Computed values

| formula | symmetry | system | theory | remark | result | measured |
|---|---|---|---|---|---|---|
| Cs₄V₂S₅ | Cm | -0.8% biaxial strain in the (010) plane | PBEsol | - | lattice constant a 11.75 Å; lattice constant b 7.883 Å; lattice constant c 9.367 Å; density 3.047 g/cm³; mean distance to the nearest neighbour 2.623 Å; shortest distance from V to its first shell of neighbours 2.155 Å | - |
| VSnHfSe₆ | P3m1 | - | HSE06 | - | net magnetic moment 0.11 μB per atom | - |
| GePdO₂ | P4/mmm | - | MACE-MPA-0 (machine-learned potential) | without LO-TO splitting | highest zone-center phonon frequency 550 cm⁻¹ | - |
| ordered In₀.₇₅Al₀.₂₅P₀.₅As₀.₅ | R3m | - | SCAN | - | calculated smallest direct gap 0.699 eV | - |
| ordered Sr₀.₅Ca₀.₅H₂ | Pmn2₁ | on the lattice of BaCaH4 | HSE06@PBE | - | calculated smallest direct gap 4.833 eV | - |
| Ba₂ZrSnO₆ | P4/mmm | - | HSE06@PBE | - | calculated band gap 4.06 eV | BaZr0.5Sn0.5O3 (alloy, Pm-3m): band gap 4.2 eV (UV-vis diffuse reflectance at room temperature) |
| B1 ScN | - | - | LDA | - | Poisson's ratio (Hill average) 0.194; longitudinal speed of sound in a polycrystal 10.14 km/s; transverse speed of sound in a polycrystal 6.253 km/s; elastic Debye temperature 927.8 K | Debye temperature 721 K |
| W₂IrNi | Pmm2 | - | PBE | - | formation energy -0.13 eV per atom | - |
| ZrSi5N8 | R-3m | - | PBEsol | - | mean electron effective mass 0.47 electron masses | - |
| KMnCu2F7 | C2/m | - | PBE+U | - | largest spin moment on one atom 4.420 μB | - |
| Sr3Sn2O7 | I4/mmm | - | RPBE | - | mean electron effective mass 0.34 electron masses | - |
| ordered GaTe₀.₅Se₀.₅ | P6̄m2 | at 1 GPa | PBE+D3(BJ) | - | change in volume -3.199 % | - |
| CdInAlO₄ | R3m | - | LDA | - | bulk modulus 171 GPa | - |
| ordered Ga₀.₈₇₅Al₀.₁₂₅N | Cm | -1.5% uniaxial strain along [010], other dimensions held | PBE | - | mean distance to the nearest neighbour 1.936 Å; shortest distance from N to its first shell of neighbours 1.899 Å; longest distance from N to its first shell of neighbours 1.974 Å | - |
| Mn3Co3Sn2 | Amm2 | -3% biaxial strain in the (001) plane | CHGNet 0.3.0 (machine-learned potential) | - | volume 13.8 Å³ per atom | - |
| ordered Cd₀.₅Mg₀.₅Cl₂ | I4̄ | - | PBE | - | calculated smallest direct gap 4.011 eV | - |
| ordered HfSnS₃.₅Te₀.₅ | Cm | at 2 GPa | rev-vdW-DF2 | - | volume 23.5 Å³ per atom | - |
| W₂MoSi₆ | C222 | +2% biaxial strain in the (001) plane, other dimensions held | PBEsol | without LO-TO splitting | highest zone-center phonon frequency 407 cm⁻¹ | - |
| Sr₂TiRuO₆ | I4/m | - | r2SCAN | - | density of states within about 0.2 eV of the Fermi level 0.217 states/eV per atom; spin polarisation near the Fermi level -100 %; largest spin moment on one atom 1.468 μB | - |
| NbMo₃S₈ | P6̄m2 | +0.75% uniaxial strain along [0001] | LDA | - | density of states within about 0.4 eV of the Fermi level 0.190 states/eV per atom | - |
| hcp Pd | - | +2% biaxial strain in the (10-10) plane | rev-vdW-DF2 | - | volume 15.5 Å³ per atom | unstrained Pd (Fm-3m): volume 14.71 Å³/atom (diffraction) |
| trigonal Mg₃Sb₂ | - | +1% biaxial strain in the (11-20) plane | r2SCAN | - | strain normal to the (11-20) plane -0.723 % | - |
| NiSe | P4₂/mmc | +3% uniaxial strain along [001], other dimensions held | PET-OMat-S (machine-learned potential) | - | energy relative to the unstrained cell 9.419 meV/atom; uniaxial stress, positive in tension 5.086 GPa | - |
| LuPd₂ | I4/mmm | - | PBE | - | resistivity times mean free path, ρλ (along c) 10.65 10⁻¹⁶ Ω m² | - |